Simulation summary

| Compound | Symmetry | System | expt. | Theory | Remark | Result |
|---|---|---|---|---|---|---|
| HfZr3N4 | Pm-3m | - | - | DFT-LDA | - | average DOS within approximately ±0.2 eV of the Fermi level 0.310 states/eV per atom; Voigt–Reuss–Hill shear modulus 169.4 GPa; Young's modulus E in the Hill approximation 424.8 GPa; C11 637.7 GPa; C12 112.7 GPa; C44 125.4 GPa |
| rock-salt manganese selenide | - | - | - | DFT (PBE) | not the ground state | magnetic moment 2.32 μ_B/atom |
| Cu4OS | P-43m | +2% uniaxial strain along [111], other dimensions held | - | DFT (PBEsol) | - | lowest zone-centre optic mode frequency (negative when imaginary) 23.24 1/cm |
| ordered InSe0.5S0.5 | P3m1, #156 | P = 4.5 GPa | - | PBE+D3(BJ) | - | average volume per atom 24.8 Å³ per atom |
| SrCaTiSnO6 | I-4 | -1% biaxial strain in the (100) plane | - | DFT (PBE) | doubtful | m_h* (harmonic average over directions) 2.039 m0 |
| potassium hexabromoselenate | Fm-3m, #225 | biaxially strained by +2.25% in the (001) plane | - | SevenNet-l3i5 (machine-learned potential) | - | elastic strain energy 1.220 meV per atom; avg. in-plane stress (+ = tension) 0.238 GPa |
| pyrite-type palladium disulfide | Pa-3, #205 | - | PdS2 (Pbca): highest zone-centre phonon = 482 cm⁻¹ (film, 10 nm, polarized Raman) | DFT (PBE) | without LO-TO splitting | maximum zone-center phonon frequency (no LO-TO splitting) 437 1/cm |
| In2Al2N3P | Pmm2 | - | - | r2SCAN meta-GGA | - | average volume per atom 14.9 Å³ per atom |
| Sc2Ir5NiB2 | P4/mbm | - | - | DFT (PBE) | - | largest atomic spin magnetic moment 0.460 μB |
| TeMoO6 | Pm, #6 | - | - | r2SCAN meta-GGA | doubtful: it includes the strain energy of another functional's geometry | formation energy from the elements -1.27 eV/atom |
| In3B3Sb5As | P3m1, #156 | - | - | DFT (PBE) | - | calculated density 6.102 g/cc; average distance from each atom to its closest neighbor 2.504 Å; a-axis length 3.493 Å; lattice constant c 27.32 Å; mean first-shell distance at the Sb site 2.566 Å |
| Tl5CuSe8 | P-42m, #111 | - | - | DFT-LDA | without LO-TO splitting | maximum zone-center phonon frequency (no LO-TO splitting) 202 1/cm |
| Zr2HfN3 | Cmmm, #65 | - | - | PET-OMat-S (machine-learned potential) | - | shear sound speed (polycrystalline) 3.760 km/s; Θ_D (elastic) 544.6 K |
| Zr2CN | P-3m1, #164 | - | - | DFT (PBEsol) | - | average DOS within approximately ±0.2 eV of the Fermi level 0.335 states/eV per atom; mean Fermi velocity ⟨v_F⟩ 4.895 10⁵ m/s |
| Rh3Fe3AsP2 | Pm, #6 | +1.5% strain applied along the [010] axis | - | DFT (PBE) | - | magnetic moment 0.69 μ_B/atom |
| Bi2Ga2Cd | Cmmm, #65 | - | - | DFT-LDA | - | formation energy from the elements 0.17 eV/atom |
| ordered Cd0.5Zn0.5S | P-4m2, #115 | P = 4.5 GPa | - | DFT (PBEsol) | - | a-axis length 3.850 Å; lattice constant c 5.575 Å; calculated density 4.862 g/cc; average distance from each atom to its closest neighbor 2.336 Å; shortest Zn–X distance (X in the first shell) 2.293 Å; first-shell Zn bond distance (max.) 2.293 Å |
| FeLuB3C | Pbam, #55 | - | - | DFT (PBE) | - | formation energy from the elements -0.47 eV/atom |
| Ag2YTm | Fm-3m, #225 | biaxially strained by -0.75% in the (111) plane | - | DFT (PBE) | - | magnetic moment 0.33 μ_B/atom |
| L11 NiCu | R-3m | at 4.5 GPa | - | EAM (force field) | without LO-TO splitting | maximum zone-center phonon frequency (no LO-TO splitting) 302 1/cm |
| Nb4CN3 | Cmmm, #65 | - | - | AM05 | - | average DOS within approximately ±0.2 eV of the Fermi level 0.400 states/eV per atom |
| Ga2InScO6 | Cm, #8 | biaxially strained by -1% in the (001) plane | - | DFT-LDA | - | calculated E_g^dir 1.867 eV |
| Hf3ZrSe8 | P2/m | +1.5% biaxial strain in the (100) plane | - | mBJ | - | calculated E_g^dir 0.935 eV |
| Ga3InSe3S | P3m1, #156 | biaxially strained by -1% in the (0001) plane | - | rev-vdW-DF2 | - | average volume per atom 24.9 Å³ per atom |
| ordered MgS0.5Se0.5 | P-4m2, #115 | biaxially strained by +2.4% in the (001) plane | - | DFT (PBE) | without LO-TO splitting | maximum zone-center phonon frequency (no LO-TO splitting) 305 1/cm |
| YLuPBi | R3m, #160 | - | - | MACE-MPA-0 (machine-learned potential) | - | average volume per atom 25.9 Å³ per atom |
| ordered Ga0.5Al0.5 | C2/m, #12 | biaxially strained by +1% in the (001) plane | - | DFT-LDA | - | mean Fermi velocity ⟨v_F⟩ 12.90 10⁵ m/s |
| ScInAsCl | R3m, #160 | lattice fixed to that of InGaAsCl | - | rev-vdW-DF2 | - | effective mass of electrons 0.50 m0 |
| Sr2ScSbO6 | I4/m | on the lattice of Sr2GaSbO6 | - | DFT (PBE) | doubtful | m_h* (harmonic average over directions) 2.041 m0 |
| TaZrW2 | P2/m | - | - | SevenNet-0 (machine-learned potential) | - | compression modulus 181 GPa |
| In2AlP2As | P3m1 | +1.5% biaxial strain in the (0001) plane | - | GFN1-xTB (tight binding) | - | average volume per atom 24.9 Å³ per atom |
| SnSiO4 | Cc | -1% uniaxial strain along [100] | - | SevenNet-0 (machine-learned potential) | - | elastic strain energy 0.154 meV per atom; axial stress under uniaxial loading (tensile positive) -0.221 GPa |